DFT results

| formula | symmetry | case | theory | remark | volume [A^3/atom] | measured |
|---|---|---|---|---|---|---|
| iron orthogermanate | Fd-3m, cubic | - | PBE | - | 11 | volume 10.63 Å³/atom (diffraction) |
| Heusler Ni2TiGa | Fm-3m | - | LDA | - | 12 | volume 12.71 Å³/atom (diffraction) |
| chalcopyrite cadmium germanium arsenide | I-42d, tetragonal | - | LDA | - | 24 | - |
| cesium triborate | P212121, orthorhombic | - | LAK | - | 14 | volume 13.35 Å³/atom (diffraction) |
| Cs3Bi2I6Cl3 | P-3m1, trigonal | - | r2SCAN0 | - | 43 | - |
| Nd3Ga3Ge2O10S3 | P-62c, hexagonal | - | PBE0 | - | 15 | - |
| B1 rubidium fluoride | - | - | revPBE+D3 | - | 24 | volume 22.43 Å³/atom (diffraction) |
| ZnSeO3 | Pbca | - | rVV10 | - | 14 | volume 13.40 Å³/atom (diffraction) |
| type-II clathrate Na3Si17 | - | - | revTPSS | - | 20 | - |
| B2 TiRu | Pm-3m | - | PET-OMat (a learned potential that was trained on PBE), at its own relaxed structure and not DFT's | - | 15 | volume 14.42 Å³/atom (diffraction) |
| GdScS3 | Pnma | - | revPBE | - | 22 | volume 21.24 Å³/atom (diffraction) |
| B19 TiPt | Pmma, orthorhombic | - | LDA | - | 15 | TiPt (Pm-3m): volume 16.26 Å³/atom (diffraction) |
| tantalum | Im-3m, cubic | - | BLYP | - | 19 | volume 18.06 Å³/atom (diffraction) |
| Na2Mg(CO3)2 | R-3 | on the r2SCAN structure | AFQMC | in a supercell of 11 atoms, carried to the infinite crystal by the RPA | 10 | volume 10.52 Å³/atom (diffraction) |
| Ba4Cu3Ge20 | Pm-3n | - | vdW-DF-cx | - | 22 | volume 22.53 Å³/atom (diffraction) |
| PbCu2O2 | C2/c, monoclinic | - | BEEF-vdW | - | 16 | volume 15.08 Å³/atom (diffraction) |